DFT results

When rock-salt ScN in Fm-3m is calculated with r2SCAN+D3(BJ), the volume is 11.2 Å³/atom. In experiments on it, the volume is 10.94 Å³/atom (diffraction).
We ran DFT (PBE) on the (100) surface of Cr2Tl in I4/mmm (film 7.6 angstroms in thickness) (remark: doubtful: it includes the strain energy of another functional's geometry) and found that its surface energy is 1.12 J/m2.
We ran DFT (LDA) on RbCu4S3 in P4/mmm (remark: doubtful) and found that its density of states within about 0.4 eV of the Fermi level is 0.430 states/eV per atom.
When a neutral Sn-on-Ge antisite in Mg2SnGeO6 in R3 (40-atom cell) is calculated with DFT (PBE), the theoretical widest gap near the Fermi level is 2.973 eV and the theoretical gap between filled and empty levels is 2.973 eV.
We ran DFT (LDA) on PdTeSe in P213 and found that its density of states within about 0.4 eV of the Fermi level is 0.525 states/eV per atom and its energy of mixing from PdTe2 and PdSe2 in the Pa-3 structure is -3.556 meV/atom.
When BaPbLaPO6 in F-43m is calculated with DFT (PBEsol), the density is 7.529 g/cm³, the mean distance to the nearest neighbour is 2.026 Å, the lattice constant a is 8.136 Å, the mean distance from Ba to its 12 nearest neighbours is 2.892 Å and the mean distance from Pb to its 12 nearest neighbours is 2.892 Å.
We ran r2SCAN+D3(BJ) on B substituting for Si in SiO2 in I4/mcm (1 in 8) and found that its net spin moment of the cell is 1 μB and its largest spin moment on one atom is 0.198 μB.
When ordered W0.5Mo0.5Te2 in P21/m is calculated with PBE+D3(BJ), the formation energy is -0.18 eV/atom.
When the (101) surface of Th2Al in I4/mcm (film 4.5 angstroms in thickness) is calculated with DFT (PBEsol), the density of states within about 0.2 eV of the Fermi level is 1.657 states/eV per atom.
When Zr2CN in R-3m is calculated with SevenNet-0 (machine-learned potential), the volume is 12.7 Å³/atom.
When TiTaSiGe in Cm is calculated with PET-OMat-S (machine-learned potential), the lowest optical phonon at the zone centre (negative if imaginary) is 94.69 cm⁻¹.
When the (111) surface of K2PdCl6 in Fm-3m (film 5.7 angstroms in thickness) is calculated with DFT (r2SCAN), the electron affinity is 5.52 eV.